[DFT-PBEsol] Ga7AlP3As5 (#8), (001) in-plane biaxial strain of -1.6%: volume per atom = 21 Å^3/atom
[PET-MAD-S 1.6 (machine-learned potential)] BeTiCTe (I212121) (remark: doubtful: it relaxed to a cell whose proportions differ from the given one's by over 8%): volume per atom = 18 Å^3/atom
[SevenNet-l3i5 (machine-learned potential)] Sr2MnCoO6 (#123), -2% [110] uniaxial strain: volume per atom = 12 Å^3/atom
[DFT (r2SCAN)] CoPtNi2Si4 (#6), (001) in-plane biaxial strain of +1.2%: volume per atom = 13 Å^3/atom
[PW91] Ba3Hf2ZrO9 (#164): volume per atom = 15 Å^3/atom
[PBEsol+D3(BJ)] Na3LiS4 (P3m1), +2% biaxial strain in the (0001) plane: volume per atom = 20 Å^3/atom
[DFT-PBEsol] GeSi2 (#12), (001) in-plane biaxial strain of -1.5%: volume per atom = 20 Å^3/atom
[DFT-PBEsol] rock-salt PbSe (Fm-3m), +2% biaxial strain in the (001) plane: volume per atom = 30 Å^3/atom [experiment: unstrained PbSe (Fm-3m): volume 28.67 Å³/atom (298 K, diffraction)]
[DFT-PBE] zinc aluminum selenide (#227): volume per atom = 22 Å^3/atom [experiment: ZnAl2Se4 (I-4): volume 23.58 Å³/atom (diffraction)]
[SevenNet-0 (machine-learned potential)] Ti3Fe5 (#229), (001) in-plane biaxial strain of -1%: volume per atom = 12 Å^3/atom
[MACE-MPA-0 (machine-learned potential)] ScMnNi4In2 (R-3m): volume per atom = 15 Å^3/atom
[PET-MAD-S 1.6 (machine-learned potential)] Li2SrTa2S7 (#139): volume per atom = 20 Å^3/atom
[MS2] ordered Ga0.5Al0.5P (#156): volume per atom = 21 Å^3/atom
[DFT-PBEsol] Ti2CN (#166), (0001) in-plane biaxial strain of +3%: volume per atom = 10 Å^3/atom
[DFT-PBEsol] Sr2TiRuO6 (#87), (001) in-plane biaxial strain of +0.8%: volume per atom = 12 Å^3/atom
[DFT (LDA)] ordered CdS0.5Te0.5 (#115), (110) in-plane biaxial strain of +0.5%: volume per atom = 28 Å^3/atom
[PBE+D3(BJ)] Pt3TeSe5 (P3m1), +1.5% biaxial strain in the (0001) plane: volume per atom = 21 Å^3/atom
[DFT-PBE] carbon dioxide (#180): volume per atom = 8 Å^3/atom [experiment: CO2 (Pa-3): volume 14.82 Å³/atom (150 K, diffraction)]
[DFT-PBE] CdSnPBi (#160): volume per atom = 32 Å^3/atom
[PET-OMat-S (machine-learned potential)] Sc4YN5 (#139), +0.5% [001] uniaxial strain: volume per atom = 12 Å^3/atom
[PET-OMat-S (machine-learned potential)] Mn5FeSn2 (#38), (010) in-plane biaxial strain of +1.2%: volume per atom = 14 Å^3/atom
[DFT-PBE] DyNi9Ge4 (#140): volume per atom = 13 Å^3/atom
[Stillinger-Weber (force field)] CdZnSeTe (#160): volume per atom = 28 Å^3/atom
[r2SCAN+D4] ordered GaP0.5Sb0.5 (#115): volume per atom = 24 Å^3/atom
[PET-OMat-S (machine-learned potential)] Nb2AlC MAX phase (#194), (11-20) in-plane biaxial strain of -1%: volume per atom = 15 Å^3/atom
[r2SCAN+rVV10] TaReS3Te (P3m1): volume per atom = 20 Å^3/atom
[MACE-MPA-0+D3(BJ) (machine-learned potential)] MgZn5O6 (#146): volume per atom = 12 Å^3/atom
[PET-OMat-S (machine-learned potential)] RhCo (#166): volume per atom = 13 Å^3/atom
[DFT-PBEsol] hexagonal Mg2Ni, (10-10) in-plane biaxial strain of +1.2%: volume per atom = 17 Å^3/atom [experiment: unstrained Mg2Ni (P6222): volume 17.25 Å³/atom (diffraction)]
[rev-vdW-DF2] Ge2SbAuTe5 (#156), (0001) in-plane biaxial strain of +2%: volume per atom = 28 Å^3/atom
[DFT (LDA)] Nb6Zn7 (#166): volume per atom = 15 Å^3/atom
[DFT-PBEsol] Ga5AlAs6 (#8), +0.8% [001] uniaxial strain: volume per atom = 23 Å^3/atom